At the HSE06 level, Si13C (Imm2) shows a computed band gap of 0.5 eV. According to optPBE-vdW, rhombohedral Zn2Cd5Se7 (R3m) (+1% isotropic strain within the (0001) plane) has a computed band gap of 0.5 eV. At the M08-SO level, triclinic C28H26Sn2 (P-1) shows a computed band gap of 3.7 eV. At the HSE06 level, tetragonal Cs2SI2Br4 (I4/mmm) shows a computed band gap of 2.0 eV. At the SCAN level, In5Ga3S8 (Pm) shows a computed band gap of 1.4 eV. According to LDA, HfZrPt12In2 (I4/mmm) has a computed band gap of 0.0 eV. At the GW (G₀W₀@PBE) level, monoclinic Hg3CdMg2O6 (C2/m) shows a computed band gap of 2.8 eV. According to optB88-vdW, rhombohedral Sn6AgCu (R-3) has a computed band gap of 0.0 eV. According to TASK, tetragonal AgH4WNS4 (I-4) has a computed band gap of 2.3 eV. At the PBEsol+D3(BJ) level, orthorhombic Hg3Pb2S4Se (Imm2) shows a computed band gap of 0.6 eV. At the PBEsol level, cubic Ir3SmB (Pm-3m) (-0.75% isotropic strain within the (001) plane) shows a computed band gap of 0.0 eV. According to GW (G₀W₀@HSE06), wurtzite zinc selenide has a computed band gap of 2.9 eV. In the lab, it shows a band gap of 2.8 eV (wurtzite). At the HSE12 level, cubic IrGe (F-43m) shows a computed band gap of 0.0 eV. Measurements on IrGe (Pnma) find a band gap of 0 eV (a metal, no gap). At the r2SCAN level, monoclinic SnBePb2Te4 (P2/m) shows a computed band gap of 0.0 eV. According to PBE0, orthorhombic AlInN2 (Pmc2_1) has a computed band gap of 3.2 eV. As measured, Al0.5In0.5N (alloy, wurtzite, P63mc) has an optical gap of 2.56 eV (film, sputtered on sapphire, degenerate n-type 10^20-10^21 cm-3, Burstein-Moss shifted). According to PBEsol+DMFT, Mn3WO6 (R-3) (-1% uniaxial strain along [11-20]) (remark: not the ground state) has a computed band gap of 2.7 eV. According to PBEsol+D3(BJ), Sb2SSe2 (Cc) has a computed band gap of 0.6 eV. When Sb2SSe2 (alloy, Pnma) is measured, the band gap is 1.25 eV (nanostructure, optical absorption). At the HSE06 level, tetragonal Ni2USi2 (P4/nmm) (remark: not the ground state) shows a computed band gap of 0.0 eV. In experiments on Ni2USi2 (ThCr2Si2 type, I4/mmm), the band gap is 0 eV (a metal, no gap). At the HSE06 level, monoclinic Mo4La2O15 (P2_1/c) (+1% isotropic strain within the (001) plane) shows a computed band gap of 4.7 eV. At the HSE06+D3(BJ) level, monoclinic SbAs5S3Se6 (Cm) shows a computed band gap of 1.0 eV. At the r2SCAN+rVV10 level, In2B2N3As (P3m1) shows a computed band gap of 0.0 eV. At the r2SCAN level, rhombohedral Zn3PbTe4 (R3m) shows a computed band gap of 0.9 eV. According to HSE06, orthorhombic Sn3Zn6In2Sr4Ge5 (Fmm2) has a computed band gap of 0.0 eV. At the HSE06 level, SrPdO3 (P63/mmc) shows a computed band gap of 3.2 eV.